{"formula": "tetragonal ZnSnO₂", "sg": "P4/nmm", "xc": "r2SCAN", "remark": "doubtful: it includes the strain energy of another functional's geometry", "heat of formation [eV per atom]": -1.31}
{"formula": "hexagonal NiHf₃", "sg": "P6₃/mmc", "case": "at 5 GPa", "xc": "PW91", "near-Fermi-level density of states (DOS, window half-width ≈ 0.2 eV) [states/eV per atom]": 1.059}
{"formula": "Zintl phase TlNa", "xc": "r²SCAN+SOC", "near-Fermi-level density of states (DOS, window half-width ≈ 0.2 eV) [states/eV per atom]": 0.158, "mean magnitude of the group velocity on the Fermi surface [10⁵ m/s]": 4.704}
{"formula": "L21 AlFeCo₂", "xc": "WC", "remark": "doubtful", "near-Fermi-level density of states (DOS, window half-width ≈ 0.2 eV) [states/eV per atom]": 0.268, "spin polarisation in the vicinity of the Fermi level [%]": 64.63}
{"formula": "trigonal Hg₄S₃Se", "sg": "P3m1", "xc": "PBE+D3(BJ)", "remark": "doubtful: it includes the strain energy of another functional's geometry", "heat of formation [eV per atom]": -0.17}
{"formula": "γ-WO₃", "case": "-1% uniaxial strain parallel to [010]", "xc": "PET-MAD-S 1.6 (machine-learned potential)", "atomic volume [Å3/atom]": 13.4, "observed": "unstrained WO3 (P21/c): volume = 13.24 Å³/atom (diffraction)"}
{"formula": "cubic Ge₅C₃", "sg": "P4̄3m", "case": "same cell size and shape as Si₅C₃", "xc": "PBEsol", "near-Fermi-level density of states (DOS, window half-width ≈ 0.2 eV) [states/eV per atom]": 0.066, "arithmetic mean of the Voigt and Reuss shear moduli [GPa]": 99.12, "E_VRH [GPa]": 262.3, "C11 [GPa]": 341.8, "C12 [GPa]": 199.3, "C44 [GPa]": 123.7}
{"formula": "Sc2InGaO6", "sg": "P-6m2", "xc": "MACE-MPA-0 (machine-learned potential)", "C44 [GPa]": 79.81, "Hill-averaged Poisson ratio": 0.329, "longitudinal wave velocity of the polycrystalline aggregate [km s⁻¹]": 7.048, "polycrystalline shear wave velocity [km s⁻¹]": 3.561, "Debye temperature Θ_D from the average sound velocity [K]": 513.4}
{"formula": "orthorhombic Rb₂FCl", "sg": "Pma2", "xc": "PBE", "remark": "doubtful", "m_h* (harmonic average over directions) [m0]": 8.143}
{"formula": "hexagonal Zn₃LaSi₂", "sg": "P6/mmm", "xc": "RPBE", "near-Fermi-level density of states (DOS, window half-width ≈ 0.2 eV) [states/eV per atom]": 0.452}
{"formula": "trigonal Cd₄Hg₂Se₃Te₃", "sg": "P3m1", "xc": "PET-MAD-S 1.6 (machine-learned potential)", "atomic volume [Å3/atom]": 32.2}
{"formula": "tetragonal Sn₈Ga₈Mn₃Gd₄", "sg": "P4/mmm", "xc": "PBE+U", "cell length a [angstrom]": 6.387, "unit cell dimension c [angstrom]": 12.16}